Calculated properties

We ran QSGW on trigonal InBPSb [P3m1] and found that its theoretical minimum vertical band gap is 1.332 eV.

When triclinic C4H12Br6O4Ta2 [P-1] is calculated with DD-RSH-CAM, the theoretical minimum vertical band gap is 5.076 eV.

When Na3Ba3As2Bi [P-62m] (at 3 GPa) is calculated with DFT-LDA, the theoretical minimum vertical band gap is 0.696 eV.

In experiments on LuVO4 (I41/amd), the band gap is 3.76 eV (optical absorption). When scheelite-type LuVO4 is calculated with B3LYP, the theoretical minimum vertical band gap is 4.387 eV.

When unstrained SnO2 (rutile, P42/mnm) is measured, the band gap is 3.54 eV (298 K, direct). When rutile SnO2 [P4_2/mnm] (+3% biaxial strain in the (100) plane, other dimensions held) is calculated with AM05, the theoretical minimum vertical band gap is 0.262 eV.

When monoclinic Mo3S4Se2 [Cm] (+1.5% biaxial strain in the (001) plane) is calculated with r2SCAN+rVV10, the theoretical minimum vertical band gap is 1.421 eV.

When tetragonal LiLa2AuO2Te2 [P-4m2] (on the lattice of LiLa2AuO2Se2) is calculated with RS-DDH, the theoretical minimum vertical band gap is 2.059 eV.

We ran HSE06 hybrid DFT on Pb4GaTaO8 [Cmmm] and found that its theoretical minimum vertical band gap is 2.695 eV and its median optical excitation energy is 6.618 eV.

When Rb2PbF2I4 [I4/mmm] is calculated with SCAN+rVV10, the theoretical minimum vertical band gap is 0.664 eV.

We ran HSE06 hybrid DFT on tetragonal ordered Cd0.25Zn0.75Te [I-42m] and found that its theoretical minimum vertical band gap is 1.927 eV.

Experimentally, unstrained Tl2SiS3 (P-1) has a band gap of 2.6 eV. When monoclinic Tl2SiS3 [C2/m] (on the lattice of Cs2SiS3) is calculated with HSE12s, the theoretical minimum vertical band gap is 3.318 eV.

When cubic LiNbRuGe [F-43m] is calculated with DFT-LDA, the theoretical minimum vertical band gap is 1.373 eV.

When triclinic C9H7P3 [P-1] (+2% biaxial strain in the (001) plane, other dimensions held) is calculated with r2SCAN+rVV10, the theoretical minimum vertical band gap is 1.468 eV.

We ran HSE06 hybrid DFT on tetragonal NaCaIrH6 [P4/nmm] (+1.6% biaxial strain in the (001) plane, other dimensions held) and found that its theoretical minimum vertical band gap is 4.782 eV, its energy difference ΔE with respect to the unstrained lattice is 1.666 meV per atom and its mean in-plane stress (negative in compression) is 1.544 GPa.

When rhombohedral Mg2GaVO6 [R3] (on the lattice of Mg2InVO6) is calculated with GW (G0W0@HSE06), the theoretical minimum vertical band gap is 4.362 eV.

We ran DFT (PBEsol) on Cs2NaYbCl6 [Fm-3m] (+2.4% biaxial strain in the (001) plane, other dimensions held) (remark: 4f levels left out) and found that its theoretical minimum vertical band gap is 5.233 eV.

We ran DFT (PBEsol) on rhombohedral ordered In0.4Ga0.6P0.8As0.2 [R3m] and found that its theoretical minimum vertical band gap is 0.221 eV.

We ran HSE06+D3(BJ) on monoclinic LaScH2I4 [C2/m] and found that its theoretical minimum vertical band gap is 3.289 eV and its hole effective mass m_h* harmonically averaged over directions is 1.343 mₑ.

When Sb2Se2Te [R-3m] (at 0.5 GPa) is calculated with HSE06+D3, the theoretical minimum vertical band gap is 0.781 eV.

We ran r2SCAN meta-GGA on trigonal KMgBiCl6 [P312] (at 3 GPa) and found that its theoretical minimum vertical band gap is 4.432 eV.

When rhombohedral LiAgPb2Cl6 [R3] is calculated with HSE06 hybrid DFT, the theoretical minimum vertical band gap is 4.711 eV and the median optical excitation energy is 8.188 eV.

We ran HSE06 hybrid DFT on weberite-type La3NbO7 [Pnma] (+2.4% biaxial strain in the (100) plane, other dimensions held) and found that its theoretical minimum vertical band gap is 4.544 eV and its hole effective mass m_h* harmonically averaged over directions is 2.900 mₑ.

We ran r2SCAN+D3(BJ) on triclinic C12H10Cl2ZnN2O4 [P-1] (-1.5% uniaxial strain along [100]) and found that its theoretical minimum vertical band gap is 2.910 eV.

We ran GW (G0W0@PBEsol) on rhombohedral Sr2ScIn3O8 [R-3m] and found that its theoretical minimum vertical band gap is 3.492 eV.

We ran HSE06 hybrid DFT on orthorhombic SrZrSe3 [Pnma] (+1% uniaxial strain along [001]) and found that its theoretical minimum vertical band gap is 0.896 eV.

We ran r2SCAN meta-GGA on trigonal ordered Sn2PbS0.5Te2.5 [P3m1] (+3% uniaxial strain along [11-20], other dimensions held) and found that its theoretical minimum vertical band gap is 0.568 eV.

When rhombohedral Sc2S2Se [R-3m] is calculated with HSE03, the theoretical minimum vertical band gap is 3.112 eV.

We ran HSE06 hybrid DFT on InAl3As2P2 [P3m1] (-1% uniaxial strain along [11-20]) and found that its theoretical minimum vertical band gap is 2.404 eV, its hole effective mass m_h* harmonically averaged over directions is 0.343 mₑ, its energy difference ΔE with respect to the unstrained lattice is 0.829 meV per atom and its uniaxial stress σ (positive in tension) is -1.165 GPa.

We ran HSE06+D3(BJ) on monoclinic Mo3S2Se4 [Cm] (+0.75% biaxial strain in the (001) plane) and found that its theoretical minimum vertical band gap is 1.969 eV.

When monoclinic C2H8CdI2N4O2 [P2_1/c] is calculated with DD-RSH-CAM, the theoretical minimum vertical band gap is 5.559 eV.

When triclinic C8H7BrO2 [P-1] is calculated with r2SCAN+D3(BJ), the theoretical minimum vertical band gap is 2.613 eV.

When trigonal Ga4AlBAs6 [P3m1] (+2% biaxial strain in the (11-20) plane) is calculated with r2SCAN0, the theoretical minimum vertical band gap is 1.382 eV.